marcasite-type OsP2 (space group Pnnm), on the r2SCAN structure; r2SCAN0; calculated smallest direct band-gap energy E<sub>g</sub>,dir 2.62 eV
sodium trititanate (space group P2<sub>1</sub>/m); HSEsol; calculated smallest direct band-gap energy E<sub>g</sub>,dir 4.93 eV [experiment: optical gap = 3.7 eV (pristine, undoped, UV-vis diffuse reflectance)]
thallium bismuth sulfide (space group R-3m), on the r2SCAN+rVV10 structure; G0W0@r2SCAN, plus r2SCAN's shift by spin-orbit coupling; calculated smallest direct band-gap energy E<sub>g</sub>,dir 0.40 eV [experiment: band gap = 0.4 eV]
alpha-MnS (space group Fm-3m); revPBE; calculated smallest direct band-gap energy E<sub>g</sub>,dir 1.33 eV
antifluorite sodium selenide (space group Fm-3m); DFT-LDA; calculated smallest direct band-gap energy E<sub>g</sub>,dir 2.03 eV
Rb<sub>3</sub>Sb<sub>2</sub>Br<sub>9</sub> (space group P-3m1); vdW-DF2; calculated smallest direct band-gap energy E<sub>g</sub>,dir 1.93 eV [experiment: optical gap = 2.48 eV]
thiospinel manganese thiochromite; BEEF-vdW; calculated smallest direct band-gap energy E<sub>g</sub>,dir 0.93 eV
celestine (strontium sulfate) (space group Pnma); B3LYP; calculated smallest direct band-gap energy E<sub>g</sub>,dir 8.22 eV
orthorhombic LuFeO3 (space group Pnma), on the r2SCAN+U structure; r2SCAN0; calculated smallest direct band-gap energy E<sub>g</sub>,dir 5.20 eV [experiment: optical gap = 2.06 eV (taking the gap as direct, at an unstated temperature, from a Tauc plot of absorbance, on a powder)]
strontium hydroxide (space group Pnma); r2SCANh; calculated smallest direct band-gap energy E<sub>g</sub>,dir 5.84 eV
La<sub>3</sub>CuO<sub>2</sub>S<sub>3</sub> (space group Pnma); rev-vdW-DF2; calculated smallest direct band-gap energy E<sub>g</sub>,dir 0.98 eV
delafossite CuGaO2 (space group R-3m); HSE06+D3; calculated smallest direct band-gap energy E<sub>g</sub>,dir 3.96 eV [experiment: CuGaO2 (Pna21): band gap = 1.47 eV (powder, diffuse reflectance absorption edge)]
Ca12Al14O33 (space group I-4); optB88-vdW; calculated smallest direct band-gap energy E<sub>g</sub>,dir 1.80 eV [experiment: Ca12Al14O33 (I-43d): band gap = 6.5 eV (undoped insulator, to cage conduction band)]
thorianite (thorium dioxide), on the r2SCAN structure; CAM-B3LYP; calculated smallest direct band-gap energy E<sub>g</sub>,dir 9.47 eV [experiment: band gap = 5.75 eV]
Tl<sub>2</sub>TeI<sub>6</sub> (space group P2<sub>1</sub>/c), on the r2SCAN+rVV10 structure; r2SCANh; calculated smallest direct band-gap energy E<sub>g</sub>,dir 2.24 eV [experiment: optical gap = 1.47 eV (optical)]
marcasite-type osmium diantimonide; PBE0; calculated smallest direct band-gap energy E<sub>g</sub>,dir 2.10 eV
Cs<sub>2</sub>HgSn<sub>3</sub>Se<sub>8</sub> (space group P2<sub>1</sub>2<sub>1</sub>2<sub>1</sub>); AM05; calculated smallest direct band-gap energy E<sub>g</sub>,dir 1.29 eV [experiment: band gap = 1.96 eV (orthorhombic)]
β-ruthenium tetraphosphide; PBE0; calculated smallest direct band-gap energy E<sub>g</sub>,dir 2.84 eV [experiment: band gap = 0.64 eV (h, triclinic, powder, 400 to 550 K, thermal gap, twice the resistivity activation energy, resistivity vs temperature)]
cesium arsenide (space group P6<sub>3</sub>cm); PBE0; calculated smallest direct band-gap energy E<sub>g</sub>,dir 1.12 eV
1T-zirconium disulfide, on the r2SCAN+rVV10 structure; hybrid DFT (HSE06); calculated smallest direct band-gap energy E<sub>g</sub>,dir 2.39 eV
Ba<sub>5</sub>(BO<sub>3</sub>)<sub>3</sub>F (space group Pnma); hybrid DFT (HSE06); calculated smallest direct band-gap energy E<sub>g</sub>,dir 5.60 eV [experiment: optical gap = 5.3 eV (orthorhombic, Sr5(BO3)3F type, single crystal, 300 K, optical absorption)]
tetragonal CsAuI<sub>3</sub> perovskite; optB86b-vdW; calculated smallest direct band-gap energy E<sub>g</sub>,dir 0.40 eV [experiment: optical gap = 1.31 eV (distorted perovskite, optical reflectivity)]
livingstonite HgSb<sub>4</sub>S<sub>8</sub>; hybrid DFT (HSE06); calculated smallest direct band-gap energy E<sub>g</sub>,dir 2.49 eV
HgIn<sub>2</sub>Te<sub>4</sub> (space group I-42m), on the r2SCAN+rVV10 structure; r2SCAN with spin-orbit coupling; calculated smallest direct band-gap energy E<sub>g</sub>,dir 0.64 eV [experiment: band gap = 0.9 eV (defect stannite, single crystal, 300 K, direct, E perpendicular to c, electroreflectance)]